We ran r2SCAN-L on TaBiBa₂O₆ in C2/m, #12 (under biaxial strain of +3% in the (100) plane) and found that its theoretical direct gap E_g,dir is 2.636 eV. As measured, TaBiBa2O6 (R-3) has a band gap of 3.2 eV (film, 40 nm, optical absorption).
When InCuAg₂ in F4̄3m, #216 is calculated with WC, the density of states within about 0.2 eV of the Fermi energy is 0.264 states/eV per atom and the mean Fermi velocity ⟨v_F⟩ is 13.32 10⁵ m/s.
When ScTlF₆ in R3̄, #148 is calculated with PBEsol (remark: doubtful: two programs disagree under PBEsol), the average volume per atom is 16.3 Å³/atom.
When Pb4GeSn3 in P-43m is calculated with r2SCAN+rVV10, the formation energy per atom is 0.19 eV atom⁻¹.